{"formula": "SrZrO3", "sg": "Pnma", "xc": "HSE06@PBE", "calculated direct band gap [eV]": 5.687}
{"formula": "Mg₃Zn₂CdO₆ (10-10) surface", "sg": "P31m, No. 157", "case": "film thickness 10.0 Å", "xc": "PBE+D3", "calculated direct band gap [eV]": 1.739}
{"formula": "ordered Mg₀.₅Zn₀.₅O (11-20) surface", "sg": "P3m1, No. 156", "case": "film thickness 4.9 Å", "xc": "DFT-HSE06", "calculated direct band gap [eV]": 3.813, "lab value": "Mg0.5Zn0.5O (alloy, P63mc): band gap = 4.5 eV (film)"}
{"formula": "WS3", "sg": "P4/ncc", "case": "sheet, 1 layer", "xc": "rev-vdW-DF2", "calculated direct band gap [eV]": 1.081}
{"formula": "4H-SiC", "sg": "P63mc", "case": "(10-10) surface, 8.0 Å film, hydrogen-capped", "xc": "DFT-PBE", "calculated direct band gap [eV]": 2.750, "lab value": "bulk SiC (3C, F-43m): smallest direct gap = 6.0 eV (298 K)"}
{"formula": "ZrSnS₂Se₂", "sg": "Pm, No. 6", "case": "2D sheet, 1L", "xc": "DFT-HSE06", "calculated direct band gap [eV]": 1.259}
{"formula": "beta-TaNO", "sg": "P21/c", "xc": "WC", "calculated direct band gap [eV]": 2.094, "lab value": "smallest direct gap = 2.67 eV (powder, optical)"}
{"formula": "ordered Ca₂Si₀.₅Ge₀.₅ (101) surface", "sg": "P4/mmm, No. 123", "case": "film thickness 4.1 Å", "xc": "PBE0@PBE", "calculated direct band gap [eV]": 1.727}
{"formula": "Ge₂Sb₂S₅", "sg": "P-3m1, No. 164", "case": "2D sheet, 1L", "xc": "r2SCAN+rVV10", "calculated direct band gap [eV]": 0.773}
{"formula": "MoSTe", "sg": "P-3m1, No. 164", "case": "2D sheet, 3L", "xc": "DFT-HSE06", "calculated direct band gap [eV]": 1.884}
{"formula": "BiSb₃Te₆", "sg": "Pm, No. 6", "case": "2D sheet, 2L", "xc": "DFT (LDA)", "calculated direct band gap [eV]": 0.410, "lab value": "bulk BiSb3Te6 (alloy, R-3m): band gap = 0.17 eV (FTIR absorption edge)"}
{"formula": "ordered Cd₀.₅Zn₀.₅S", "sg": "R3m, No. 160", "xc": "GLLB-SC", "calculated direct band gap [eV]": 2.681}
{"formula": "CoSbO4", "sg": "Imma", "xc": "vdW-DF", "calculated direct band gap [eV]": 1.010}
{"formula": "ordered Ba₀.₅Sr₀.₅ZnOS (010) surface", "sg": "Amm2, No. 38", "case": "film thickness 7.7 Å", "xc": "DFT-PBE", "calculated direct band gap [eV]": 2.355}
{"formula": "ZrSSe", "sg": "P3m1, No. 156", "case": "2D sheet, 1L", "xc": "HSE06@PBE", "calculated direct band gap [eV]": 2.316}
{"formula": "InSb (110) surface", "case": "film thickness 14.1 Å", "xc": "PBE+D3(BJ)", "calculated direct band gap [eV]": 0.414, "lab value": "bulk InSb (ZnS type, F-43m): band gap = 0.17 eV (298 K)"}
{"formula": "ZnSe", "xc": "HSE06@PBE", "calculated direct band gap [eV]": 2.371, "lab value": "band gap = 2.7 eV (bulk)"}
{"formula": "chalcopyrite BeSiAs₂ (110) surface", "case": "film thickness 3.8 Å", "xc": "HSE06@PBE", "calculated direct band gap [eV]": 2.163}
{"formula": "Zn₃S₂Se", "sg": "Imm2, No. 44", "xc": "DFT-PBEsol", "calculated direct band gap [eV]": 1.703}
{"formula": "Si₃GeSn₂ (100) surface", "sg": "I-4m2, No. 119", "case": "H-passivated thin film, t = 4.1 Å", "xc": "PW91", "calculated direct band gap [eV]": 1.491}
{"formula": "sellaite (MgF₂)", "case": "(001) face, film thickness 7.7 Å", "xc": "HSE06@PBE", "calculated direct band gap [eV]": 8.112, "lab value": "bulk MgF2 (P42/mnm): band gap = 12.2 eV"}
{"formula": "HfSiO₄ (010) surface", "sg": "Cmmm, No. 65", "case": "film thickness 6.6 Å", "xc": "HSE06@PBE", "calculated direct band gap [eV]": 4.065}
{"formula": "ZnSO4", "sg": "I-4", "case": "(100) surface, 10.0 Å film", "xc": "HSE06@PBE", "calculated direct band gap [eV]": 6.199}
{"formula": "Ba₂TiO₄ (001) surface", "sg": "I4/mmm, No. 139", "case": "film thickness 20.2 Å", "xc": "DFT-HSE06", "calculated direct band gap [eV]": 3.273}
{"formula": "GeSiO4", "sg": "P21", "xc": "HSE06@PBE", "calculated direct band gap [eV]": 5.892}
{"formula": "PbHfS₃ (010) surface", "sg": "Pnma, No. 62", "case": "film thickness 7.6 Å", "xc": "DFT-HSE06", "calculated direct band gap [eV]": 2.763}
{"formula": "PbZnO₂", "sg": "P4mm, No. 99", "case": "2D sheet, 4L", "xc": "DFT-HSE06", "calculated direct band gap [eV]": 1.775}
{"formula": "HfZrTi2O8", "sg": "I-4m2", "case": "(100) surface, 10.2 Å film", "xc": "DFT-HSE06", "calculated direct band gap [eV]": 4.614}
{"formula": "ordered Sn₀.₅Ge₀.₅O₂", "sg": "P-42₁m, No. 113", "xc": "PBE0@PBE", "calculated direct band gap [eV]": 3.548}
{"formula": "wurtzite AlP (10-10) surface", "sg": "P6₃mc, No. 186", "case": "film thickness 16.7 Å", "xc": "BLYP", "calculated direct band gap [eV]": 2.095, "lab value": "bulk AlP (F-43m): smallest direct gap = 3.6 eV (298 K, at zone centre)"}
{"formula": "Sn₂SbCl (11-20) surface", "sg": "R-3m, No. 166", "case": "film thickness 4.5 Å", "xc": "WC", "calculated direct band gap [eV]": 0.203}
{"formula": "Sc2S2Se", "sg": "I-4m2", "case": "(100) surface, 5.7 Å film", "xc": "DFT (LDA)", "remark": "doubtful: the gap is so narrow that the bands may be crossed or inverted", "calculated direct band gap [eV]": 0.031}